Simulation summary

Pd5Bi [Cmme, No. 67]; r²SCAN; ΔHf: -0.2 eV per atom
Fe2Mn7 [P-62m, No. 189]; PBEsol; ΔHf: 0.0 eV per atom
Hf3N4 [Pnma, No. 62]; r²SCAN; ΔHf: -1.9 eV per atom
Hf3NbO8 [Cmmm, No. 65]; LDA; ΔHf: -3.5 eV per atom
In2GaP2As [I4mm, No. 107]; HSE06 (remark: doubtful: it includes the strain energy of another functional's geometry); ΔHf: 0.0 eV per atom
Ir5Ni2Ge4 [P3m1, No. 156]; PBEsol; ΔHf: -0.1 eV per atom
Mo4SiGe [Pmc21, No. 26]; BEEF-vdW; ΔHf: 0.0 eV per atom
FeCr2S4 [Fd-3m, No. 227]; PBEsol (remark: not the ground state); ΔHf: -0.6 eV per atom; vs expt.: formation enthalpy = -488 kJ/mol (at 298 K, by galvanic cell measurements)
NaFe2Sb2 [I4/mmm]; PET-OMat-S (machine-learned potential); ΔHf: 0.0 eV per atom
InCoSb [F-43m, No. 216]; WC; ΔHf: -0.1 eV per atom
NbO2 [P63/mmc, No. 194]; MACE-MPA-0 (machine-learned potential) (remark: doubtful: it includes the strain energy of another functional's geometry); ΔHf: -2.3 eV per atom; vs expt.: NbO2 (I41/a): formation enthalpy = -796.2 kJ/mol (298 K)
NbSeS [P-3m1, No. 164], P-3m1 order with 38% unlike pairs; MACE-MPA-0 (machine-learned potential) (remark: doubtful: it includes the strain energy of another functional's geometry); ΔHf: -0.9 eV per atom